CuLi5I6 [P31m, #157] / r2SCAN+D4 / crystallographic density Dx: 3.76 g cm⁻³ / formation energy ΔEcp relative to the most competing phases: 35 meV atom⁻¹
AlCuTi6 [Pm-3, #200] / r2SCAN / magnetization M: 0.08 μ_B/atom
PdBi [P63/mmc] / r2SCAN / magnetization M: 0.00 μ_B/atom
SnICl [Pnma, #62] / r2SCAN+rVV10 / magnetization M: 0.00 μ_B/atom
NbMg2ScC [P3m1, #156] / r2SCAN / calculated Eg: 0.00 eV
Hg3AsSe4Br [P63mc] / r2SCAN+rVV10 / DOS effective mass of electrons mde: 0.37 m_0 / lightest principal electron mass: 0.19 m_0 / maximum directional electron effective mass: 0.42 m_0 / CB to CB+1 separation ΔE at the CBM k-point: 0.68 eV / hole density-of-states effective mass: 6.06 m_0 / smallest principal effective mass of holes: 0.66 m_0
BaNb3O6 [P-62m] / r2SCAN+rVV10 / formation energy: -2.90 eV per atom
NbBr4 [C2/m] / r2SCAN+D4 / magnetization M: 0.00 μ_B/atom
K2ZnO2 [Ibam] / r2SCAN+rVV10 / mh* along the heaviest direction: 11.98 m_0 / energy separation to the next band at the valence band maximum: 0.25 eV / smallest vertical gap to the next band up among states near the conduction band edge: 3.25 eV / closest approach in energy of the top valence band to the next lower band around the VBM: 0.13 eV / energy separation between the CBM and the opposite-spin conduction band edge: 0.00 eV / abs(Ev↑ − Ev↓): 0.00 eV
chalcopyrite zinc tin diarsenide [I-42d, #122] / a calculation of effective masses (r2SCAN on HSE06's structure, without spin-orbit coupling) / smallest principal effective mass of holes: 0.38 m_0 / mh* along the heaviest direction: 0.38 m_0 / energy separation to the next band at the valence band maximum: 0.02 eV / smallest vertical gap to the next band up among states near the conduction band edge: 1.14 eV / closest approach in energy of the top valence band to the next lower band around the VBM: 0.00 eV / energy separation between the CBM and the opposite-spin conduction band edge: 0.00 eV; vs measured: hole mass = 0.35 m_e
NiSr3Ge5 [P-62m, #189] / PBEsol / formation energy: -0.57 eV per atom
α-Si3N4 [P31c] / r2SCAN / calculated minimum direct energy gap: 5.40 eV; vs measured: optical gap = 5.6 eV (powder, diffuse reflectance edge)
TcTi2B2 [P4/mbm, #127] / r2SCAN / magnetization M: 0.00 μ_B/atom
Hg2CsI5 [I4/mcm, #140] / r2SCAN+rVV10 / volume: 45.4 Å3/atom
Nb2Se [C2/m, #12] / r2SCAN / crystallographic density Dx: 7.81 g cm⁻³ / formation energy ΔEcp relative to the most competing phases: -21 meV atom⁻¹ / atomization energy per atom: 5.75 eV per atom / density of states at the Fermi level: 0.53 per eV per atom
cubic Laves phase Ir2La / r2SCAN / magnetization M: 0.00 μ_B/atom
NaInH4 [I41/a] / r2SCAN / magnetization M: 0.00 μ_B/atom
MoNbSe4 [Pm, #6] / r2SCAN with spin-orbit coupling / average band spin splitting at the Fermi energy calculated with r2SCAN: 86 meV
ClO3F [R3m, #160] / r2SCAN+rVV10 / volume: 15.7 Å3/atom
CdGeTe2 [R-3m, #166] / HSE06+D3 / formation energy: -0.21 eV per atom
Li4PdPt [P6/mmm] / PBE / crystallographic density Dx: 6.60 g cm⁻³ / formation energy ΔEcp relative to the most competing phases: -2 meV atom⁻¹ / atomization energy per atom: 3.08 eV per atom / density of states at the Fermi level: 0.23 per eV per atom
Ca7Tl3N2 [Cmmm] / r2SCAN / volume: 24.5 Å3/atom; vs measured: volume = 24.67 Å³/atom (diffraction)
BaBr2Cl [C2/m, #12] / HSE06 / calculated minimum direct energy gap: 3.30 eV
MnRb2Cl6 [Fm-3m, #225] / r2SCAN+U+rVV10 / DOS effective mass of electrons mde: 1.36 m_0 / smallest vertical gap to the next band up among states near the conduction band edge: 0.29 eV / lightest principal electron mass: 1.28 m_0 / maximum directional electron effective mass: 1.28 m_0 / CB to CB+1 separation ΔE at the CBM k-point: 0.40 eV / hole density-of-states effective mass: 7.11 m_0
ordered Zr0.5Ti1.5Sb [P4/mmm, #123] / r2SCAN / formation energy: -0.62 eV per atom
B31 manganese monophosphide / r2SCAN / largest site-resolved magnetic moment: 2.25 μ_B / μ_0M_s: 0.00 T / absolute value of the spin polarization at EF: 0.0 % / energetic preference for ferromagnetism over the lowest-lying alternative ordering: -26 meV per magnetic atom; vs measured: ordered moment = 1.3 μB (for Mn), net moment = 0.645 μB/atom (roughly, in the ferromagnetic phase, which becomes helical below 50 K)
chromium aluminium carbide MAX phase / r2SCAN / calculated Eg: 0.00 eV; vs measured: band gap = 0 eV (MAX phase, a metal, no gap)
Y2PaC2H3 [R-3m, #166] / PBEsol, Reuss's bound at 300 K / BR (300 K, PBEsol): 134 GPa
KBeBO3 [C2/m] / r2SCAN+rVV10 (remark: without LO-TO splitting) / ω_max(Γ): 1314 cm⁻¹
AlAuZr [F-43m, #216] / r2SCAN / magnetization M: 0.00 μ_B/atom
ScSeBr [Cmcm, #63] / r2SCAN / me*: 1.63 m_0
FeSi-type cobalt monosilicide / PBEsol, at 300 K with vibrations / atomic volume at room temperature with phonon contributions (PBEsol): 10.66 Å3/atom